Computed values

We ran r2SCAN on Ba2FeTiO6 [I4/mmm] and found that its volume is 12.7 Å³ per atom.

We ran r2SCAN on CuNb2CS2 [P3m1] and found that its magnetic moment is 0.00 μB per atom.

We ran HSEsol on NaGaTe2 [I4/mcm] and found that its volume is 27.8 Å³ per atom.

We ran r2SCAN on ThUN2 [I41/amd] and found that its largest atomic moment is 1.65 μB, its magnetisation is 0.00 T, its size of the spin polarisation at Fermi level is 0.0 % and its lead of parallel spins over the best other order is -20 meV per magnetic atom.

We ran r2SCAN on Na3V5O12 [C2/c] and found that its density is 3.21 g/cm³, its energy above competing phases is 34 meV/atom and its cohesive energy is 5.57 eV/atom.

When skutterudite cobalt triphosphide is calculated with r2SCAN, the shear modulus is 130.8 GPa and the Young's modulus is 307 GPa.

We ran r2SCAN on Zr3O4S2 [P-3m1] and found that its shear modulus is 24 GPa and its Young's modulus is 60 GPa.

We ran r2SCAN on LiGeTaO5 [C2/c] and found that its computed least direct gap is 4.37 eV.

We ran r2SCAN+rVV10 on RbMgNbO4 [P2_1/m] and found that its density is 4.13 g/cm³ and its cohesive energy is 5.73 eV/atom.

When LiAl(CN2)2 [C2/m] is calculated with HSE06, the computed least direct gap is 5.05 eV.

When Mn4NI5 [I-4] is calculated with r2SCAN+U, the largest atomic moment is 3.90 μB, the magnetisation is 0.00 T and the lead of parallel spins over the best other order is -94 meV per magnetic atom.

We ran HSE06 on calcium metagermanate [R-3] and found that its computed band gap is 5.78 eV.

When Cu3PtTe2I3 [P-3m1] is calculated with HSE06, the computed band gap is 0.51 eV.

We ran r2SCAN on FeSbS [P21/c] and found that its bulk modulus is 129 GPa.

When RbLi2YF6 [Pmc2_1] is calculated with r2SCAN, the bulk modulus is 15 GPa.

When RbMn3TiO8 [Cm] is calculated with r2SCAN, the formation energy is -2.32 eV per atom.

When Ba2CdZnO2S2 [I-4m2] is calculated with r2SCAN, the volume is 20.7 Å³ per atom.

We ran r2SCAN on Y2Os3Al [P6_3/mmc] and found that its magnetic moment is 0.20 μB per atom.

We ran r2SCAN+U on Fe3V3Mo2O18 [P3] and found that its largest atomic moment is 3.99 μB, its magnetisation is 0.00 T and its lead of parallel spins over the best other order is -8 meV per magnetic atom.

When NaAgC2 [P4/mmm] is calculated with HSE06, the computed band gap is 1.79 eV.

When NaAg3I4 [P-43m] is calculated with r2SCAN+rVV10, the formation energy is -0.51 eV per atom.

When beryllium metaphosphate [P6_1] is calculated with r2SCAN+rVV10, the formation energy is -2.49 eV per atom.

We ran HSE06 on AgGe3SbTe5 [R3m] and found that its computed least direct gap is 0.92 eV.

When ScNi4Si [Cmmm] is calculated with r2SCAN, the bulk modulus is 184 GPa.

We ran r2SCAN on lithium hexafluoromanganate(IV) [P6_222] and found that its density is 1.38 g/cm³, its energy above competing phases is 125 meV/atom and its cohesive energy is 4.14 eV/atom.

When Cs2PaF7 [Pmmn] is calculated with r2SCAN+rVV10, the formation energy is -3.76 eV per atom.

When CuCl2 (C2/m) is measured, the volume is 21.92 Å³/atom (diffraction). We ran r2SCAN+rVV10 on cupric chloride [P4_2/mnm] and found that its volume is 21.7 Å³ per atom.

When Os3Al4Si [P4/mmm] is calculated with r2SCAN, the bulk modulus is 226 GPa.

We ran r2SCAN+U+rVV10 on InVCl3 [Imma] and found that its formation energy is -1.32 eV per atom.

We ran r2SCAN on Li8Cu3Sb4 [P-43m] and found that its density is 4.91 g/cm³, its energy above competing phases is 39 meV/atom, its cohesive energy is 2.79 eV/atom and its states at Fermi level is 0.16 per eV per atom.

When CaYV2O6 [P2_1] is calculated with r2SCAN+U, the volume is 11.0 Å³ per atom.

We ran r2SCAN on Ti4H5 [R-3m] and found that its density is 4.09 g/cm³, its cohesive energy is 3.80 eV/atom and its states at Fermi level is 0.534 per eV per atom.